Calculated properties

formula & symmetry & case & method & theoretical band gap [eV] & measured \\
\hline
cinnabar (HgS) & P3221 & +0.75% uniaxial strain along [0001] & DD-r2SCANH & 2.35 & unstrained HgS (hexagonal, P3121): band gap 2.0 eV (300 K) \\
Zn$_2$Cd$_2$SSe$_3$ & R3m & - & evGW0@r2SCAN & 1.77 & - \\
CoVTi$_4$ & P4/mmm & - & HSEsol & 0.00 & - \\
CoSi$_2$Al$_6$ & P$\bar{6}$2m & - & DFT-HSE06 & 0.00 & - \\
SrCu2O2 & I41/amd & +1% uniaxial strain along [001] & TM & 1.64 & unstrained SrCu2O2 (I41/amd): band gap 3.3 eV (298 K) \\
Mg$_2$CaSe$_3$ & P$\bar{3}$m1 & - & DFT-HSE06 & 3.24 & - \\
CoNiO$_2$ & R$\bar{3}$m & on the lattice of PtCoO2 & PBEsol+SOC & 0.00 & - \\
Ca4MgZnO6 & C2/m & - & r2SCAN+D3(BJ) & 4.30 & - \\
FeCa$_4$ & Pm$\bar{3}$m & on the lattice of Ca4Pt & HISS & 0.00 & - \\
SrLiSb & P$\bar{6}$m2 & - & QSGW & 1.28 & - \\
CaMgSi (calcium magnesium silicide) & P4/nmm & - & DFT-HSE06 & 0.48 & CaMgSi (Pnma): band gap 0.26 eV (photoemission) \\
Ta$_2$Cr$_2$C$_3$ & C2/m & +3% biaxial strain in the (010) plane & HISS & 0.00 & - \\
Mg4Se3Te & Cm & +1% uniaxial strain along [010], other dimensions held & LMBJ & 3.23 & - \\
Ru$_3$TiC & Pm$\bar{3}$m & on the lattice of ZrRu3C & DFT-HSE06 & 0.00 & - \\
GeClI & Pnma & on the lattice of SnClI & SCAN0 & 3.78 & - \\
HfAlNaO$_4$ & I$\bar{4}$ & on the lattice of NaAlVO4 & TM & 4.30 & - \\
TiAl3-type Pd$_3$Ta & - & +3% biaxial strain in the (001) plane & DFT-r2SCAN & 0.00 & - \\
SnHfSe$_4$ & P2/m & on the lattice of HfTiSe4 & DFT-r2SCAN & 0.00 & - \\
AsTe2 & C2/m & - & HISS & 0.00 & - \\
HfNbSn2S4Se4 & P-1 & - & HSE12 & 0.00 & - \\
In5AlN6 & P-4m2 & - & TPSSh & 0.53 & - \\
AlSc$_3$N$_4$ & Pm$\bar{3}$m & at 5 GPa & QSGW & 1.47 & - \\
Ga$_5$AlPBi$_5$ & P3m1 & - & r2SCAN+SOC & 0.00 & - \\
In4GaP2Sb3 & R3m & -2% biaxial strain in the (0001) plane & TM & 0.00 & - \\